DFT results

ruthenium cobalt nickel silicide (RuCo2NiSi8) (C2/m), at 12 GPa by DFT (PBE) → near-Fermi-level density of states (DOS, window half-width ≈ 0.4 eV) 0.329 states/eV per atom
YSc3AlInN6 (Pmm2), -1.6% uniaxial strain along [100] by DFT (PBEsol) → longest N bond length in the first coordination shell 2.330 Å, ⟨ε_⊥⟩ 0.347 %
titanium tungsten silicide (TiWSi4) (F222) by PET-OMat-S (machine-learned potential) → E_form -0.45 eV per atom
strontium aluminum zirconium oxide (SrAl2ZrO6) (R32), at 16 GPa by HSE06@PBE → calculated E_g 5.67 eV
In2TeS (Ama2), at 6 GPa by DFT-LDA → volume per atom 23.2 Å³/atom
ordered WS1.25Se0.75 (Cm), +2% biaxial strain in the (100) plane by PBE+D3(BJ) → calculated E_g 0.73 eV
RuCoGa2 (Fm-3m) by WC → volume per atom 12.6 Å³/atom
ordered Sc0.25In0.25Al0.5N (P3m1), at 3 GPa by DFT (PBEsol) → volume per atom 12.4 Å³/atom
BC2N (P222_1), -2.4% biaxial strain in the (010) plane by DFT (PBE) → frequency of the lowest Γ-point optical mode (negative values denote imaginary frequencies) 697.8 cm-1, ε_∞ (isotropic average) 5.589
zinc-blende AgBr by r2SCAN meta-GGA → electron effective mass m* 0.24 m_0 [expt.: AgBr (Fm-3m): electron mass = 0.215 m_e]
aluminum indium nitride (Al2InN3) (P-3m1), +1% biaxial strain in the (0001) plane by DFT (PBE) → strain energy 3.141 meV atom⁻¹, mean biaxial stress (tension positive) 5.161 GPa
barium ruthenium oxide (Ba3Ru2O7) (I4/mmm) by DFT (PBEsol) (remark: doubtful) → near-Fermi-level density of states (DOS, window half-width ≈ 0.4 eV) 0.575 states/eV per atom, maximum site-projected spin moment 0.785 μ_B
ordered AlP0.5As0.5 (R3m) by DFT (PBEsol) (remark: without LO-TO splitting) → highest-frequency Γ mode without LO–TO splitting 439 cm-1
ZrCoAs (P4/nmm) by DFT (PBE) → ρ_calc 6.910 g/cc, avg. NN distance r_NN 2.592 Å
tetragonal BaC2 (I4/mmm) by AM05 → volume per atom 22.6 Å³/atom
antifluorite Li2O, +1.2% biaxial strain in the (110) plane by GW (G0W0 from PBE) → calculated E_g 7.27 eV [expt.: unstrained Li2O (Fm-3m): band gap = 8.0 eV]